Computed values

Within MACE-MPA-0 (machine-learned potential), Cu₂CdGeSeTe₃ (Cm) (-0.75% (001) biaxial strain) (remark: without LO-TO splitting) is found to have a highest-frequency Γ mode without LO–TO splitting of 211 1/cm. CaAl2S4 (P-42m) was studied in PBEsol (remark: without LO-TO splitting), where its highest-frequency Γ mode without LO–TO splitting equals 492 1/cm. Within r²SCAN, PbSnSSe (P2/m) (+1.6% (010) biaxial strain) (remark: without LO-TO splitting) is found to have a highest-frequency Γ mode without LO–TO splitting of 202 1/cm. Within r²SCAN, Ag₃Ge (Pm-3m) (remark: without LO-TO splitting) is found to have a highest-frequency Γ mode without LO–TO splitting of 151 1/cm. Sr₂CdO₃ (Imm2) (+2.4% (001) biaxial strain) was studied in r²SCAN (remark: without LO-TO splitting), where its highest-frequency Γ mode without LO–TO splitting equals 456 1/cm. Within r²SCAN, ordered Cs₀.₅Rb₀.₅TlHgS₂ (P2) (+1% (001) biaxial strain) (remark: without LO-TO splitting) is found to have a highest-frequency Γ mode without LO–TO splitting of 353 1/cm. PdAuCuSn₂ (P3m1) was studied in PET-MAD-S 1.6 (machine-learned potential) (remark: without LO-TO splitting), where its highest-frequency Γ mode without LO–TO splitting equals 195 1/cm. Heusler TiCo₂Al (Fm-3m) was studied in r²SCAN (remark: without LO-TO splitting), where its highest-frequency Γ mode without LO–TO splitting equals 352 1/cm. V₄WRu (Cmmm) was studied in HSEsol (remark: without LO-TO splitting), where its highest-frequency Γ mode without LO–TO splitting equals 362 1/cm. Within HISS, ordered MgSnP₁.₅As₀.₅ (C2) (+1.5% (001) biaxial strain) (remark: without LO-TO splitting) is found to have a highest-frequency Γ mode without LO–TO splitting of 362 1/cm. Cu3Au-type Mn₃Ge was studied in r²SCAN (remark: without LO-TO splitting), where its highest-frequency Γ mode without LO–TO splitting equals 262 1/cm. cinnabar-phase CdTe (uniaxially strained by +0.5% along [1-100]) was studied in r²SCAN (remark: without LO-TO splitting), where its highest-frequency Γ mode without LO–TO splitting equals 160 1/cm. As measured, unstrained CdTe (F-43m) has a highest zone-centre phonon of 141 cm⁻¹ (Raman scattering). Within optB88-vdW, Lu2CCl2 (R-3m) (at 4.5 GPa) (remark: without LO-TO splitting) is found to have a highest-frequency Γ mode without LO–TO splitting of 570 1/cm. Be₃ZnSe₄ (P-43m) was studied in r²SCAN (remark: without LO-TO splitting), where its highest-frequency Γ mode without LO–TO splitting equals 552 1/cm. ordered CaAuP₀.₅Sb₀.₅ (P3m1) (under 1 GPa pressure) was studied in PBEsol (remark: without LO-TO splitting), where its highest-frequency Γ mode without LO–TO splitting equals 216 1/cm. pyrochlore Sc₂Si₂O₇ (under 8 GPa pressure) was studied in r²SCAN (remark: without LO-TO splitting), where its highest-frequency Γ mode without LO–TO splitting equals 913 1/cm.